PBEsol run on GeCu₃ (P6₃/mmc) finished: volume per atom = 12.2 Å3/atom
vdW-DF-cx run on HfTaSi₂C₄ (P3m1) finished: volume per atom = 12.6 Å3/atom
HSE06 run on Hf₃RuN₄ (Cmmm) (remark: doubtful: the cell's symmetry or starting geometry may have kept it from a lower structure) finished: volume per atom = 11.4 Å3/atom
SevenNet-l3i5 (machine-learned potential) run on Ta4V3 (P6/mmm) finished: volume per atom = 16.5 Å3/atom
PET-OMAD-S (machine-learned potential) run on HfSiC2 (Pmc21) finished: volume per atom = 12.5 Å3/atom
N12 run on Ti₆SeO₅ (P-62m), +2% (10-10) biaxial strain finished: volume per atom = 10.8 Å3/atom
TM run on Pd₂In₃ (P-3m1), -1.2% [0001] uniaxial strain finished: volume per atom = 19.6 Å3/atom
HSE06 run on SrGa2Si2 (P-3m1) finished: volume per atom = 22.5 Å3/atom
HISS+SOC run on Rb₃OI (Pm-3m) finished: volume per atom = 34.3 Å3/atom
mBEEF run on Sc2SSe2 (Immm) finished: volume per atom = 23.9 Å3/atom
PBEsol run on Ni2ScGe2 (I4/mmm) finished: volume per atom = 14.6 Å3/atom
PBEsol+U run on Pb₂TiSnO₆ (P4mm) finished: volume per atom = 13.1 Å3/atom
HSE06+D3(BJ) run on AsF₄ (P1), P = 1.5 GPa finished: volume per atom = 13.4 Å3/atom
r2SCAN run on NaScAg₂Cl₆ (R3), +0.75% (0001) biaxial strain finished: volume per atom = 24.1 Å3/atom
rMS-RPBEl run on L12 TiRh₃, -3% [001] uniaxial strain finished: volume per atom = 13.9 Å3/atom [lab value: unstrained TiRh3 (Pm-3m): volume 13.96 Å³/atom (diffraction)]
WC run on AgNi₄Sn (F-43m) finished: volume per atom = 13.1 Å3/atom
vdW-DF-cx run on Ca₄BiSe₂I (I4/mmm) finished: volume per atom = 29.5 Å3/atom
LDA run on MgHg4Se2Te3 (R3m) finished: volume per atom = 31.4 Å3/atom
r2SCAN run on Ruddlesden-Popper Ba2SnO4 (I4/mmm) finished: volume per atom = 16.4 Å3/atom [lab value: volume 16.17 Å³/atom (diffraction)]
HSE06 run on MoAu₅ (P2/m) finished: volume per atom = 17.7 Å3/atom
r2SCAN run on cubic perovskite BaMoO₃, -2% [111] uniaxial strain finished: volume per atom = 13.1 Å3/atom
r2SCAN run on CsNaCdS2 (I-4m2) finished: volume per atom = 28.1 Å3/atom
PBEsol run on Na2MnGeS4 (I-4) finished: volume per atom = 22.8 Å3/atom
OFR2 run on Ti3Bi2 (R-3m) finished: volume per atom = 20.9 Å3/atom
LDA run on ordered Cd₀.₅Zn₀.₅S₀.₂₅Te₀.₇₅ (Pmm2) finished: volume per atom = 27.9 Å3/atom
PBEsol run on CaPdAl₆ (P4/mmm), -0.8% (001) biaxial strain finished: volume per atom = 18.9 Å3/atom
HSE06 run on W₂Ru₂CN (Pm) finished: volume per atom = 11.4 Å3/atom
HISS run on Fe₅Ni (P4/mmm), +3% [001] uniaxial strain (remark: not the ground state; doubtful: the cell isn't fully relaxed) finished: volume per atom = 12.5 Å3/atom
r2SCAN run on Cs₂PbCl₂At₂ (I4/mmm), P = 3 GPa finished: volume per atom = 39.6 Å3/atom
r2SCAN+rVV10+SOC run on ordered Ga₀.₂₅Al₀.₇₅As₀.₅Sb₀.₅ (P3m1) finished: volume per atom = 25.8 Å3/atom
MACE-MPA-0 (machine-learned potential) run on Sc₂ZrAg₃ (P4/mmm) finished: volume per atom = 20.5 Å3/atom
HISS run on ordered ScAgAl₀.₂₅In₀.₇₅ (Imm2) finished: volume per atom = 20.5 Å3/atom